Calculations on lead oxide (PbO) (space group Aem2) with optB86b-vdW yield an energy of formation of -1.17 eV/atom. Experimentally, PbO (β (yellow)) has a formation enthalpy of -51.94 kcal/mol (298 K). Calculations on AgRuF4 (space group P21/c) with r2SCAN meta-GGA (remark: the magnetic order is undecided) yield a net moment of 0.17 μB/atom. Calculations on silver copper sulfide (AgCuS) (space group Cmcm) with r2SCAN meta-GGA yield an energy of formation of -0.18 eV/atom. Calculations on lithium beryllium antimonide (LiBeSb) (space group P63mc) with HSE06 hybrid DFT yield a net moment of 0.00 μB/atom. With HSE06 hybrid DFT, we obtain for lithium copper telluride (LiCuTe) (space group F-43m) a theoretical band gap of 2.20 eV. With r2SCAN meta-GGA, we obtain for NiAs-type CrTe a volume of 23.8 Å³/atom. Measurements on CrTe (P63/mmc) find a volume of 21.31 Å³/atom (diffraction). Calculations on Zn2Ru5Se10S2 (space group Pca21) with r2SCAN meta-GGA yield an energy above competing phases of 47 meV/atom and a cohesive energy of 4.03 eV/atom. With r2SCAN meta-GGA, we obtain for SiO2 (space group I-42d) a shear modulus of 80.3 GPa and a Young's modulus of 213 GPa. In experiments on SiO2 (amorphous), the Young's modulus is 73 GPa (bulk). In experiments on SiO2 (amorphous, vitreous), the shear modulus is 31 GPa (298 K).